ZrTiS4 [P-3m1, no. 164] was studied in PBE+D3(BJ) (remark: without LO-TO splitting), where its highest phonon wavenumber at q = 0 (without LO–TO splitting) equals 368 cm-1.

Within SevenNet-0 (machine-learned potential), Pb2ZrSnO6 [P4mm, no. 99] (remark: without LO-TO splitting) is found to have a highest phonon wavenumber at q = 0 (without LO–TO splitting) of 727 cm-1.

An ultrathin sheet of CaPb3I8 was studied in PBE (remark: without LO-TO splitting), where its highest phonon wavenumber at q = 0 (without LO–TO splitting) equals 164 cm-1.

Within rev-vdW-DF2, B2CS [P3m1, no. 156] (remark: without LO-TO splitting) is found to have a highest phonon wavenumber at q = 0 (without LO–TO splitting) of 973 cm-1.

Within MACE-MPA-0 (machine-learned potential), In2AlBi3 [P3m1] (remark: without LO-TO splitting) is found to have a highest phonon wavenumber at q = 0 (without LO–TO splitting) of 230 cm-1.

Within r²SCAN+rVV10, PdCu3 [Pm-3m, no. 221] (fixed PdAu3 cell) (remark: without LO-TO splitting) is found to have a highest phonon wavenumber at q = 0 (without LO–TO splitting) of 87 cm-1.

Ag3Ga5 [Amm2] was studied in PET-OMat-S (machine-learned potential) (remark: without LO-TO splitting), where its highest phonon wavenumber at q = 0 (without LO–TO splitting) equals 179 cm-1.

hexagonal-diamond Ge [P63/mmc] (+1% uniaxial strain along [11-20], other dimensions held) was studied in PBEsol (remark: without LO-TO splitting), where its highest phonon wavenumber at q = 0 (without LO–TO splitting) equals 285 cm-1. As measured, unstrained Ge (4-layer polytype, P63/mmc) has a highest zone-centre phonon of 299 cm⁻¹ (powder, Raman).

Within PBEsol, Tl3AsS3 [R3m, no. 160] (ε_biax = +2% in the (11-20) plane, all other strains zero) (remark: without LO-TO splitting) is found to have a highest phonon wavenumber at q = 0 (without LO–TO splitting) of 342 cm-1. In experiments on unstrained Tl3AsS3 (R3m), the highest zone-centre phonon is 357 cm⁻¹ (powder, 77 K, infrared absorption).

anti-NiAs-type niobium nitride (+1.6% biaxial strain parallel to (0001)) was studied in PBEsol (remark: without LO-TO splitting), where its highest phonon wavenumber at q = 0 (without LO–TO splitting) equals 646 cm-1.

Within MACE-MPA-0 (machine-learned potential), Ti3C2Ge [P63/mmc] (+0.75% biaxial strain in the (0001) plane) (remark: without LO-TO splitting) is found to have a highest phonon wavenumber at q = 0 (without LO–TO splitting) of 662 cm-1. Experimentally, unstrained Ti3C2Ge (P63/mmc) has a highest zone-centre phonon of 664 cm⁻¹ (highest Raman-active mode, A1g, Raman spectroscopy).

AlGaN2 [R-3m] (on the lattice of ScGaN2) was studied in r²SCAN (remark: without LO-TO splitting), where its highest phonon wavenumber at q = 0 (without LO–TO splitting) equals 574 cm-1.

Within GFN1-xTB (tight binding), In2AsP [P-4m2, no. 115] (remark: without LO-TO splitting) is found to have a highest phonon wavenumber at q = 0 (without LO–TO splitting) of 326 cm-1.

Sc2Ba2CuO6 [I4/mmm, no. 139] was studied in MACE-MPA-0 (machine-learned potential) (remark: without LO-TO splitting), where its highest phonon wavenumber at q = 0 (without LO–TO splitting) equals 706 cm-1.

Within SevenNet-l3i5 (machine-learned potential), Cd2Zn2S3Se [Cm] (remark: without LO-TO splitting) is found to have a highest phonon wavenumber at q = 0 (without LO–TO splitting) of 293 cm-1.

ScBiGa2O6 [R3, no. 146] was studied in BLYP (remark: without LO-TO splitting), where its highest phonon wavenumber at q = 0 (without LO–TO splitting) equals 579 cm-1.

SnBeS2 [Cm, no. 8] was studied in PBE+D3(BJ) (remark: without LO-TO splitting), where its highest phonon wavenumber at q = 0 (without LO–TO splitting) equals 562 cm-1.

InGaO3 [R-3c, no. 167] was studied in SevenNet-0 (machine-learned potential) (remark: without LO-TO splitting), where its highest phonon wavenumber at q = 0 (without LO–TO splitting) equals 602 cm-1.

In3GaTe2Se2 [P3m1, no. 156] (-4.5% [1-100] uniaxial strain) was studied in r²SCAN+rVV10 (remark: without LO-TO splitting), where its highest phonon wavenumber at q = 0 (without LO–TO splitting) equals 256 cm-1.

Within PBEsol, GaInN2 [R-3m, no. 166] (remark: without LO-TO splitting) is found to have a highest phonon wavenumber at q = 0 (without LO–TO splitting) of 562 cm-1.

Within MACE-MPA-0 (machine-learned potential), Sc2BiNiO6 [R3, no. 146] (remark: without LO-TO splitting) is found to have a highest phonon wavenumber at q = 0 (without LO–TO splitting) of 559 cm-1.

NaSc2CuO4 [C2/m] was studied in SevenNet-0 (machine-learned potential) (remark: without LO-TO splitting), where its highest phonon wavenumber at q = 0 (without LO–TO splitting) equals 586 cm-1.

wolframite-type scandium tantalate (-1.5% biaxial strain parallel to (001)) was studied in PET-MAD-S 1.6+D3(BJ) (machine-learned potential) (remark: without LO-TO splitting), where its highest phonon wavenumber at q = 0 (without LO–TO splitting) equals 829 cm-1.

CoNiSi2 [P4/mmm, no. 123] (-1.2% biaxial strain parallel to (100)) was studied in PBEsol (remark: without LO-TO splitting), where its highest phonon wavenumber at q = 0 (without LO–TO splitting) equals 401 cm-1.